Simulation summary

1. Sr$_{5}$Nb$_{4}$O$_{15}$ (P-3c1): GGA-PBE average volume per atom 13.6 Å3/atom [experimental value: volume = 13.30 Å³/atom (293 K, diffraction)]
2. GdPdBi (F-43m): HSE06 average volume per atom 25.3 Å3/atom
3. TmAu$_{3}$ (Pmmn): OFR2 average volume per atom 18.7 Å3/atom [experimental value: volume = 18.83 Å³/atom (diffraction)]
4. Cr3Si-type Mo$_{3}$Si: BEEF-vdW average volume per atom 14.8 Å3/atom [experimental value: volume = 14.61 Å³/atom (diffraction)]
5. L12 PdCu3 (Pm-3m): PET-OMat (a learned potential that was trained on PBE), at its own relaxed structure and not DFT's average volume per atom 12.8 Å3/atom [experimental value: volume = 12.56 Å³/atom (diffraction)]
6. TaCl$_{3}$ (C2/m): r2SCANh average volume per atom 24.4 Å3/atom [experimental value: TaCl3 (Fd-3m): volume = 41.17 Å³/atom (diffraction)]
7. Sr(OH)$_{2}$ (Pnma): revPBE+D3 average volume per atom 11.7 Å3/atom
8. orthorhombic SrPbO3 (Pnma): r2SCAN+D4 average volume per atom 14.7 Å3/atom [experimental value: volume = 14.54 Å³/atom (diffraction)]
9. C15 Laves phase TaV$_{2}$: HSE06 average volume per atom 14.8 Å3/atom [experimental value: volume = 15.29 Å³/atom (diffraction)]
10. ThCr2Si2-type LaPd$_{2}$As$_{2}$: r2SCAN+D3 average volume per atom 19.2 Å3/atom
11. h-YMnO$_{3}$ (P6$_{3}$cm): B3LYP average volume per atom 12.6 Å3/atom [experimental value: volume = 12.41 Å³/atom (293 K, diffraction)]
12. CoFe2O4 (Imma): RPBE average volume per atom 10.8 Å3/atom
13. thenardite (Na$_{2}$SO$_{4}$): r2SCAN+D4 average volume per atom 12.3 Å3/atom [experimental value: volume = 12.67 Å³/atom (diffraction)]
14. orthorhombic OsB$_{2}$: r²SCAN average volume per atom 9.2 Å3/atom [experimental value: volume = 9.14 Å³/atom (diffraction)]
15. YVO$_{4}$ (I4$_{1}$/amd): GGA-PBE average volume per atom 13.6 Å3/atom [experimental value: volume = 13.28 Å³/atom (diffraction)]
16. SrBi$_{2}$O$_{6}$ (P-31m): HSEsol average volume per atom 15.5 Å3/atom [experimental value: volume = 15.77 Å³/atom (diffraction)]